DFT results

| Formula | Symmetry | Case | Method | Remark | Result | lab value |
|---|---|---|---|---|---|---|
| In5AlP6 | Pmm2 | neutral P vacancy (site 3 of 4), 24-atom cell, from the pure elements | SevenNet-l3i5 (machine-learned potential) | - | formation energy 2.07 eV | - |
| BaZn5 | Cmcm | Ca incorporated on the Ba sublattice, 1/4 substitution | r2SCAN meta-GGA | - | substitutional energy 0.17 eV | - |
| Mg2Au3Ag2Hg2 | Cm | - | LDA (VWN) | - | D(E) averaged from about 0.4 eV below to about 0.4 eV above EF 0.262 states/eV per atom | - |
| YH2Cl | P6/mmm | neutral Cl vacancy defect, supercell size: 32 atoms | HSE06 hybrid DFT | doubtful | net spin magnetization integrated over the cell 0.000 Bohr magnetons; largest atomic spin magnetic moment 0.000 Bohr magnetons | - |
| BiSeO | I4/mmm | N substituting for O, 1 in 10 | HSE06 hybrid DFT | doubtful | net spin magnetization integrated over the cell 0.000 Bohr magnetons; largest atomic spin magnetic moment 0.000 Bohr magnetons | - |
| La4Au2Ag3 | P-3m1 | neutral Au antisite on the La site (7-fold site), 36-atom supercell, referenced to the pure elements | DFT (PBEsol) | - | formation energy 0.47 eV | - |
| WMoS2Se2 | C2/m | - | rev-vdW-DF2 | - | calculated direct band gap 1.493 eV | WMoS2Se2 (alloy, P63/mmc): optical gap = 1.74 eV (nanostructure, UV-Vis absorbance) |
| HfTi6Sn4 | R-3m | neutral Ti antisite on the Hf site, supercell size: 44 atoms | DFT (PBEsol) | - | D(E) averaged from about 0.4 eV below to about 0.4 eV above EF 1.024 states/eV per atom | - |
| copper germanium telluride | Imm2 | (010) surface, 18.8 Å thick film | HSE06 hybrid DFT | doubtful: it includes the strain energy of another functional's geometry | specific surface energy 0.25 J m⁻² | - |
| BaPd2GeAs | I4/mmm | - | HISS | - | D(E) averaged from about 0.4 eV below to about 0.4 eV above EF 0.307 states/eV per atom | - |
| Ag2AlGaS2Te2 | C2 | - | r2SCAN meta-GGA | - | atomic volume 25.6 Å^3/atom | - |
| Au3SnSb2 | I4/mmm | (100) surface, 4.0 Å film | HISS | doubtful: it includes the strain energy of another functional's geometry | specific surface energy 0.46 J m⁻² | - |
| Ge3Si7C2 | P3m1 | Sb substituting for Ge (next to 1 Ge and 3 Si), 1 in 12 | r2SCAN meta-GGA | - | D(E) averaged from about 0.4 eV below to about 0.4 eV above EF 0.119 states/eV per atom | - |
| CaV2O5 | P21/m | Lu incorporated on the Ca sublattice, 1/4 substitution | r2SCAN meta-GGA | doubtful: the result may have an error that comes from the set-up or the analysis | calculated largest eigenvalue gap in the neighborhood of the Fermi level 0.787 eV | - |
| ordered In0.5Ga0.5As | - | (110) film, thickness: approx. 8 Å | DFT (PBEsol) | - | EA 3.94 eV | - |
| Sc2MoMn | P4mm | (110) surface, 4.3 Å film | HSE06 hybrid DFT | doubtful: it includes the strain energy of another functional's geometry | specific surface energy 1.77 J m⁻² | - |
| Nb3WPt2Al6 | R3m | - | BLYP | doubtful: it includes the strain energy of another functional's geometry | ΔEf -0.55 eV atom⁻¹ | - |
| CaPtGe | P31m | - | optB88-vdW | - | D(E) averaged from about 0.4 eV below to about 0.4 eV above EF 0.455 states/eV per atom | - |
| aluminum trichloride | R-3 | - | HSE06+D3 | - | lattice constant a 5.943 Å; c lattice constant 18.09 Å; theoretical density 2.400 g/cm3; avg. NN distance rNN 2.318 Å; mean interlayer d-spacing 6.031 Å | AlCl3 (hexagonal): density = 2.44 g/cm³ (298 K, fused solid) |
| LaYAuSi3 | Fmmm | Cd incorporated on the Au sublattice, 1/4 substitution | r2SCAN meta-GGA | - | substitutional energy 1.76 eV | - |
| Cu2ZnSnO4 | C2/m | Ga incorporated on the Zn sublattice, 1/4 substitution | r2SCAN meta-GGA | - | substitutional energy 0.18 eV | - |
| Mg3Si2 | - | (100) film, ~8 Å thick, outermost Mg replaced by Li | HSE06 hybrid DFT | - | electron work function 3.64 eV | - |
| Mn2AlO6 | - | (10-10) film, thickness: approx. 8 Å, indexing: ordered cell | DFT-LDA | - | magnetic moment per atom 0.56 μB per atom | - |
| Ga5Al3As2Sb6 | Pm | neutral Ga antisite on the Sb site (site 6 of 6), supercell size: 32 atoms | r2SCAN meta-GGA | - | average outward breathing displacement of the defect's nearest neighbours -0.128 Å; largest displacement magnitude among host-lattice atoms 0.155 Å | - |
| NbMoPt4 | Pmmm | - | r2SCAN meta-GGA | - | atomic volume 15.5 Å^3/atom | - |
| AuGaSe2 | P42/m | (101) surface, 8.8 Å thick film | DFT (PBEsol) | - | ionization energy 5.86 eV | - |
| VSnS4 | Pmn21 | sheet, 1L | BEEF-vdW | - | magnetic moment per atom 0.16 μB per atom | - |
| Ba2AgAu4Sb3 | C222 | Zn incorporated on the Au sublattice (site 3 of 3), 1/12 substitution | DFT (PBEsol) | - | substitutional energy 0.43 eV | - |
| Sc6SiSe5 | C2/m | - | r2SCAN meta-GGA | - | atomic volume 20.5 Å^3/atom | - |
| Y2PdGa | Fm-3m | (110) surface, 5.0 Å thick film | HSE06 hybrid DFT | - | D(E) averaged from about 0.2 eV below to about 0.2 eV above EF 0.896 states/eV per atom | - |
| TlFeBr3 | Pnma | (001) surface, 7.5 Å thick film | HSE06 hybrid DFT | - | largest atomic spin magnetic moment 3.679 Bohr magnetons | - |
| Li2MnZrSe4 | P2/m | neutral Mn antisite on the Li site (site 1 of 2), supercell size: 32 atoms | r2SCAN meta-GGA | not the ground state | average outward breathing displacement of the defect's nearest neighbours -0.048 Å; largest displacement magnitude among host-lattice atoms 0.061 Å | - |